Task: estimate the HSE06 result for Sc₂NiGaO₆ [#146].
Answer: magnetization M 0.10 Bohr magnetons per atom

Q: What does HSE12s give for In3Ag2Co2Sb3 [P3m1]?
A: The calculated band gap is 0.00 eV.

Task: estimate the PBEsol result for SnSi₄O₉ [#5].
Answer: atomic volume 11.1 Å³ per atom

Q: What does optPBE-vdW give for 15R-ZnS [R3m]?
A: The energy relative to the P3m1 phase is 1.29 meV atom⁻¹.

Q: What does PBEsol give for NbW₂Al₆ [#21]?
A: The reflectance at 589 nm is 49.29 %, the refractive index n (λ = 589 nm) is 2.301, the imaginary part of the refractive index at 589 nm is 2.694, the refractive index n (λ = 193 nm) is 1.805 and the imaginary part of the refractive index at 193 nm is 3.262.

Q: What does Stillinger-Weber (force field) give for CdZn₄SeTe₄ [#8] (+2.4% shear strain between [0001] and [1-100])?
A: The strain energy per atom is 1.119 meV atom⁻¹ and the shear stress τ is 0.528 GPa.

Task: estimate the r2SCAN+rVV10 result for GeClBr [C2/m].
Answer: calculated band gap 2.71 eV

Q: What does EAM (force field) give for Ti2Cu3 [P4/nmm] (+3.6% biaxial strain in the (001) plane)?
A: The strain energy per atom is 7.872 meV atom⁻¹ and the half-trace of the in-plane stress tensor (compression negative) is 2.531 GPa.

Task: estimate the LDA result for Nb₃VAu₂ [#12] (remark: doubtful: it includes the strain energy of another functional's geometry).
Answer: E_f -0.10 eV/atom

Task: estimate the r²SCAN result for MoCo₂NiSi₅ [#8] (+1% uniaxial strain along [001]).
Answer: calculated band gap 0.00 eV

Q: What does TASK give for YH₃ (yttrium(III) hydride) [#59]?
A: The calculated band gap is 1.72 eV.
Experimentally, YH3 (P-3c1) has a band gap of 2.45 eV.

Q: What does LDA give for alpha-silver aluminium oxide?
A: The calculated minimum direct band gap is 2.764 eV.

Q: What does r²SCAN give for SrAu₃Ga [#129]?
A: The atomic volume is 22.3 Å³ per atom.

Task: estimate the r²SCAN result for wurtzite indium monoarsenide [#186] (+1.6% biaxial strain in the (10-10) plane, other dimensions held).
Answer: nearest-neighbor distance averaged over all atoms 2.664 angstrom, shortest As–neighbor distance in the first coordination shell 2.664 angstrom and first-shell As bond distance (max.) 2.687 angstrom

Q: What does PBEsol give for FeS [P-6m2] (at 6 GPa) (remark: not the ground state)?
A: The length of lattice vector a is 3.110 angstrom, the ρ_calc is 6.028 g cm⁻³, the nearest-neighbor distance averaged over all atoms is 2.305 angstrom, the shortest Fe–neighbor distance in the first coordination shell is 2.305 angstrom, the first-shell Fe bond distance (max.) is 2.305 angstrom and the volumetric change is -4.857 %.
Measurements on FeS (troilite, P-62c) at ambient pressure find a density of 4.84 g/cm³ (X-ray density).

Q: What does LDA give for double perovskite barium yttrium niobate (+2.4% biaxial strain in the (001) plane)?
A: The calculated band gap is 2.90 eV.
Measurements on unstrained Ba2YNbO6 (Fm-3m) find a band gap of 3.8 eV (powder, diffuse reflectance).

Q: What does r²SCAN give for RbPbGeO₃F [#187]?
A: The calculated minimum direct band gap is 3.598 eV.

Q: What does PET-OMAD-S+D3(BJ) (machine-learned potential) give for MgHfN₂ [#156]?
A: The arithmetic mean of the Voigt and Reuss shear moduli is 49.42 GPa, the isotropic Young's modulus in the Voigt–Reuss–Hill (VRH) scheme is 136.1 GPa, the elastic constant C11 is 357.1 GPa, the elastic constant C12 is 125.1 GPa, the elastic constant C13 is 79.93 GPa and the elastic constant C33 is 377.5 GPa.

Q: What does WC give for Co₃GeSi [#63] (-1.6% biaxial strain in the (001) plane)?
A: The calculated band gap is 0.00 eV.

Task: estimate the rSCAN result for Os₂PO₅ [#141].
Answer: atomic volume 11.7 Å³ per atom

Task: estimate the HSE06 result for Mg2BeCd3Te6 [P3m1].
Answer: atomic volume 32.6 Å³ per atom

Task: estimate the r²SCAN result for NiAg2Mn2O6 [R-3] (remark: not the ground state).
Answer: atomic volume 11.4 Å³ per atom

Task: estimate the MACE-MPA-0 (machine-learned potential) result for HfWMn4 [P-3m1].
Answer: elastic constant C44 62.31 GPa, VRH Poisson's ratio 0.348, polycrystalline longitudinal sound velocity 4.912 km/s, aggregate shear-wave velocity VS 2.369 km/s and θD from the mean sound velocity 335.1 K

Q: What does r²SCAN give for Cd₃MgZn₂Se₅Te [#8] (+0.75% shear strain between [100] and [010])?
A: The hole effective mass mh* harmonically averaged over directions is 0.308 mₑ, the strain energy per atom is 0.048 meV atom⁻¹ and the shear stress τ is 0.102 GPa.

Task: estimate the LAK result for TaW7 [P4/mmm] (-1% biaxial strain in the (100) plane).
Answer: electronic DOS in a window of about ±0.2 eV centered on the Fermi energy 0.292 states/eV per atom

Task: estimate the PBEsol result for Sn₃GeSi₈ [#8] (-0.75% uniaxial strain along [001]).
Answer: electronic DOS in a window of about ±0.4 eV centered on the Fermi energy 0.122 states/eV per atom, strain energy per atom 0.374 meV atom⁻¹ and uniaxial normal stress (compression negative) -0.643 GPa

Task: estimate the PBEsol result for Ag₃Pt₃NiSn [#38].
Answer: electronic DOS in a window of about ±0.2 eV centered on the Fermi energy 0.535 states/eV per atom

Task: estimate the vdW-DF2 result for TlH2N [P21/m] (+1.5% biaxial strain in the (001) plane) (remark: doubtful: a label or description may not fit the structure that was computed).
Answer: electron effective mass m* 0.36 mₑ

Task: estimate the MACE-MPA-0 (machine-learned potential) result for Sn₂Ge₃O₈ [#12].
Answer: E_f -1.69 eV/atom

Q: What does PBEsol give for Ba₃ZrTi₂O₉ [#38] (+0.5% biaxial strain in the (001) plane)?
A: The atomic volume is 13.3 Å³ per atom.

Q: What does HSE06 give for ordered Ge₁.₅Si₁.₅N₄ [#146] (-1.5% uniaxial strain along [0001])?
A: The calculated minimum direct band gap is 4.901 eV, the strain energy per atom is 3.629 meV atom⁻¹ and the uniaxial normal stress (compression negative) is -7.228 GPa.

Q: What does MACE-MPA-0 (machine-learned potential) give for Hf₂FeNi₉ [#123] (remark: without LO-TO splitting)?
A: The highest phonon wavenumber at q = 0 (without LO–TO splitting) is 254 cm^-1.